| formula | space group | system | functional | remark | result | experimental value |
|---|---|---|---|---|---|---|
| orthorhombic ordered Ti2MnRh2AuAl1.5Ga0.5 | Fmm2 | -3% uniaxial strain parallel to [010] | r2SCAN | - | near-Fermi-level density of states (DOS, window half-width ≈ 0.4 eV) 0.395 states/eV per atom; uniaxial stress (tension positive) -5.728 GPa | - |
| Pb6Hg2TeSSe6 | I4mm | - | MS-B86bl | - | calculated band gap E_g 0.00 eV | - |
| Cu4SnSb | P4mm | - | OFR2 | - | near-Fermi-level density of states (DOS, window half-width ≈ 0.2 eV) 0.291 states/eV per atom | - |
| Cd2Zn3S4Te | R3m | on the lattice of Mg2Zn3S4Te | HSE06 | - | calculated direct gap E_g,dir 0.559 eV; median optical excitation energy 6.431 eV | - |
| trigonal In3AsSb2 | P-3m1 | P3m1 ordering, 17% unlike pairs | PBEsol | doubtful: a label or description may not fit the structure that was computed | volume per atom 25.8 Å³ per atom | - |
| C14H12O8S4 | P-1 | - | rVV10 | - | volume per atom 11.0 Å³ per atom | volume 11.43 Å³/atom (100 K, diffraction) |
| monoclinic Ca2RuRhO6 (calcium ruthenium rhodium oxide) | C2/m | - | PET-OMat-S (machine-learned potential) | without LO-TO splitting | highest phonon wavenumber at q = 0 (without LO–TO splitting) 627 1/cm | - |
| monoclinic Co-Pt-Ni compound Co2Pt5Ni3 | C2/m | biaxially strained by +0.8% in the (001) plane | r2SCAN-L | - | near-Fermi-level density of states (DOS, window half-width ≈ 0.2 eV) 1.057 states/eV per atom; spin polarisation of the electronic states near the Fermi level -58.86 %; largest local spin magnetic moment μ_spin 1.967 Bohr magnetons | - |
| rhombohedral ZnPbO3 (zinc lead oxide) | R32 | R32 ordering, 57% unlike pairs | r2SCANh | doubtful: it includes the strain energy of another functional's geometry | energy difference ΔE with respect to the R3c ordered configuration 11.25 meV/atom | - |
| SrTi3O7 | P21/m | +1% uniaxial strain along [100] | rigid-ion Morse (force field) | - | strain energy per atom 0.516 meV/atom; uniaxial stress (tension positive) 1.320 GPa | - |
| trigonal ZnO (zinc oxide) | P3m1 | +1.2% uniaxial strain parallel to [11-20] | PBEsol | - | m_e* 0.12 m0 | unstrained ZnO (P63mc): electron mass 0.26 m_e |
| MgHgSn2P4 | I-4 | - | r2SCAN | - | compression modulus 65 GPa | - |
| L12 TiPd3 | Pm-3m | biaxially strained by +1.2% in the (111) plane | SevenNet-l3i5 (machine-learned potential) | without LO-TO splitting | highest phonon wavenumber at q = 0 (without LO–TO splitting) 213 1/cm | - |
| tetragonal Co3Al2Si (cobalt aluminum silicide) | P4/mmm | AFM, alternating (110) planes | mBEEF | - | near-Fermi-level density of states (DOS, window half-width ≈ 0.4 eV) 0.450 states/eV per atom; largest local spin magnetic moment μ_spin 0.743 Bohr magnetons | - |
| orthorhombic ScSnCl5 (scandium tin chloride) | Immm | - | PBEsol | - | volume per atom 29.7 Å³ per atom | - |
| rhombohedral Ge6SnSe8 | R-3 | - | rev-vdW-DF2 | doubtful | hole effective mass (harmonic mean over directions) 1.359 m0 | - |